C2H7N3O3 (Pna21): calculated and measured properties

Volume. Measurements give 8.51 Å³/atom (295 K, diffraction). Calculations give 7.96 Å³/atom with r2SCAN+rVV10.